- C54 TiGe2 (Fddd), -1.5% uniaxial strain along [001]: TASK DOS within ~0.2 eV of E_F 0.294 states/eV per atom
- yttrium sesquioxide (Y2O3) (Pbcn), under 15 GPa: DD-r2SCANH calculated energy gap 7.23 eV [observed: Y2O3 (Ia-3) at ambient pressure: band gap = 5.6 eV (approximate value)]
- Ag2Ca2SeTeF2 (P4mm): vdW-DF average volume per atom 21.4 Å3/atom
- Mo4IrRh3 (I4/mmm): PBEsol DOS within ~0.4 eV of E_F 0.630 states/eV per atom, VRH shear modulus G 170.7 GPa, Hill-averaged Young's modulus 432.4 GPa, maximum zone-centre phonon frequency ω_max of the modelled cell 234.1 cm-1, formation energy referenced to the P4/mmm phases of MoIr and MoRh -3.341 meV/atom, ν_VRH 0.267
- plumbous oxide (PbO) (Pnma), -3% biaxial strain in (100), no Poisson relaxation: LDA (VWN) calculated lowest direct bandgap 1.691 eV [observed: unstrained PbO (P4/nmm): smallest direct gap = 2.84 eV (300 K, optical absorption)]
- InPt6Ge (P4/mmm): PBEsol average volume per atom 15.4 Å3/atom
- TiZr3O8 (P-43m): r²SCAN ε(0) 29.3
- Ag2BaSiS3Se (Cm): PBEsol ΔE_f -0.89 eV/atom
- Cu2SrGeSi (I4mm): HSE06 (remark: doubtful: it includes the strain energy of another functional's geometry) ΔE_f -0.35 eV/atom
- Cd2PCl2 (C2/m): MACE-MPA-0 (machine-learned potential) (remark: doubtful: it relaxed to a cell whose proportions differ from the given one's by over 8%) ΔE_f -0.77 eV/atom
- SnZn3SeTe3 (P4/mmm): r²SCAN average volume per atom 24.8 Å3/atom
- elemental sulfur (S) (P3221): HSE06+D3 (remark: without LO-TO splitting) highest phonon wavenumber at q = 0 (without LO–TO splitting) 524 cm-1 [observed: S (Fddd): highest zone-centre phonon = 477 cm⁻¹ (the highest of the modes with A_g symmetry, below 20 K, by vibrational spectroscopy)]
- CrW5 (P4/mmm), cell parameters taken from V5Cr: PET-OMat-S (machine-learned potential) lowest optical phonon frequency at Γ (imaginary shown as negative) 108.9 cm-1
- Ni2IrNb3 (P4/mmm), cell parameters taken from Nb3IrPt2: MS0 calculated energy gap 0.00 eV
- indium monophosphide (InP) (P42/mnm): r²SCAN (remark: doubtful) ε(0) 11.6 [observed: InP (F-43m): static permittivity = 12.4 (300 K)]
- InCdTi10 (C2/m): r²SCAN (remark: without LO-TO splitting) highest phonon wavenumber at q = 0 (without LO–TO splitting) 263 cm-1